Simulation summary

[HSEsol] HfPtS3Se, P substituting for Se in a sheet, 25% P (remark: doubtful): electron affinity = 5.3 eV
[SOGGA11] orthorhombic HfAuIn [Cmcm, #63]: density of states within about 0.4 eV of the Fermi level = 0.365 states/eV per atom
[OFR2] tetragonal Cu₂CdO₄ [I4₁/a, #88], point defect Hg_Cd, 1 in 4 (remark: doubtful: it includes the strain energy of another functional's geometry): substitution energy = 1.9 eV
[WC] hexagonal Ni₃Pt [P6₃/mmc, #194]: magnetic moment = 0.6 μB/atom [experiment: Ni0.75Pt0.25 (alloy): saturation moment per atom 0.44 μB]
[DFT-PBEsol] Al3Ga5N4P4 [P1] (remark: doubtful: it relaxed to a cell whose proportions differ from the given one's by over 8%): theoretical band gap = 0.3 eV
[rVV10] 2H-MoS₂ [P6₃/mmc, #194], point defect Cu_Mo, 12.5% Cu (remark: doubtful): net spin moment of the cell = 0.250 μB, largest spin moment on one atom = 0.056 μB
[DFT (r2SCAN)] CaRhBi2 [P4/nmm], (101) surface, 8.2 Å film: mean distance to the nearest neighbour = 2.840 Å, distance between the film's outermost nuclei = 7.531 Å, shortest distance between two atoms = 2.602 Å
[r2SCAN+D3(BJ)-ATM] rhombohedral SrCaTi₂F₁₂ [R3̄m, #166]: mean electronic relative permittivity = 2.555, long-wavelength refractive index (mean over directions) = 1.599, birefringence (extraordinary less ordinary index) = 0.036
[DFT (r2SCAN)] HfMoSb [I4/mmm]: density of states within about 0.4 eV of the Fermi level = 0.285 states/eV per atom
[hybrid DFT (HSE06)] Mg2HgZn2Se5 [I-4m2], (100) surface, 8.3 Å film: mean distance to the nearest neighbour = 2.475 Å, distance between the film's outermost nuclei = 6.676 Å, shortest distance between two atoms = 2.408 Å
[optPBE-vdW] (0 1 0) monoclinic InAl₃AsSb₃ surface [Cm, #8], 10.8 Å film: electron affinity = 4.3 eV
[v2-sregTM] tetragonal SrPtAl₆ [P4/mmm, #123]: density of states within about 0.4 eV of the Fermi level = 0.294 states/eV per atom
[DFT (r2SCAN)] tetragonal YIrAsO [P4/nmm, #129], point defect Pt_Ir, 1 in 8: density of states within about 0.4 eV of the Fermi level = 0.325 states/eV per atom
[PBEsol+DMFT] hexagonal CuAuO₂ [P6₃/mmc, #194], point defect S_O, 1 in 16: largest lasting moment of a d shell in the paramagnet = 0.733 μB, largest instantaneous moment of a d shell = 0.997 μB
[DFT-PBEsol] (0 0 1) orthorhombic RhPt₃In surface [Cmcm, #63], 7.9 Å film: density of states within about 0.2 eV of the Fermi level = 1.117 states/eV per atom
[hybrid DFT (HSE06)] BaLa2Zn3 [P4/mmm], (110) surface, 10.7 Å film: work function = 2.8 eV
[DFT (r2SCAN)] orthorhombic ScGaAlN₃ [Cmc2₁, #36], point defect Mg_Sc, 1 in 4 (remark: doubtful): net spin moment of the cell = 0.875 μB, largest spin moment on one atom = 0.215 μB
[hybrid DFT (HSE06)] Mn4AlFeCo2C8 [C2] (remark: doubtful): formation energy = 0.9 eV/atom
[optB88-vdW] (101̄0) hexagonal Mg₃Y₃IrZn₂ surface [P6̄2m, #189], 18.5 Å film: density of states within about 0.2 eV of the Fermi level = 1.114 states/eV per atom
[DFT-PBEsol] tetragonal SrTaNO₂ [I4cm, #108] (remark: doubtful): mean electronic relative permittivity = 6.460, long-wavelength refractive index (mean over directions) = 2.542
[hybrid DFT (HSE06)] Ca2ZnGa6 [C2/m], neutral Ga-on-Zn antisite, 36-atom cell, from the pure elements (remark: doubtful: it includes the strain energy of another functional's geometry): formation energy = 0.0 eV
[DFT (r2SCAN)] Zn2SnSiAs4 [P1]: formation energy = -0.2 eV/atom
[r2SCAN+SOC] rhombohedral VMo₇ [R3̄m, #166], point defect Hf_V, 1 in 4: density of states within about 0.4 eV of the Fermi level = 0.509 states/eV per atom
[HSE06+D3(BJ)] WSSe [Pnma], sheet, 1 layer: theoretical band gap = 2.2 eV [experiment: WSSe (P3m1): optical gap 1.9 eV (film, 1 layer, 0 K, photoluminescence)]
[MS-PBEl] orthorhombic InAl₂PSb₂ [Imm2, #44]: theoretical band gap = 1.2 eV
[B1WC] BaSrAg2Sb2 [P-3m1], neutral Sb vacancy, 24-atom cell (remark: doubtful): net spin moment of the cell = 0.500 μB, largest spin moment on one atom = 0.029 μB
[r2SCAN+D3(BJ)-ATM] trigonal Ga₃Al₃N₄P₂ [P3m1, #156], point defect Ga_P (q = 0) (site 1 of 2), 36-atom cell, from the pure elements: formation energy = 1.9 eV
[DFT (r2SCAN)] tetragonal Ga₂PAs [P4̄m2, #115], point defect Ga_As (q = 0), 32-atom cell (remark: doubtful: the moment doesn't fit the electron count, so bands are partly filled on this k-mesh): net spin moment of the cell = 0.592 μB, largest spin moment on one atom = 0.096 μB
[HISS] HfS₂, point defect Nb_Hf in a sheet, 1 in 16 (remark: doubtful): electron affinity = 5.2 eV
[r2SCAN+D3(BJ)-ATM] tetragonal In₃AlAs₄ [I4̄2m, #121], point defect Te_As, 1 in 16: substitution energy = 0.9 eV
[hybrid DFT (HSE06)] PdPS [P213], (001) surface, 14.5 Å film: density of states within about 0.2 eV of the Fermi level = 0.224 states/eV per atom
[DFT (r2SCAN)] rhombohedral Ir₄As₄TeSe₃ [R3, #146]: hole mass (harmonic mean over directions) = 0.493 m_e, median energy of the optical transitions = 3.939 eV, energy of mixing from IrAsTe and IrAsSe in the P213 structure = 21.13 meV/atom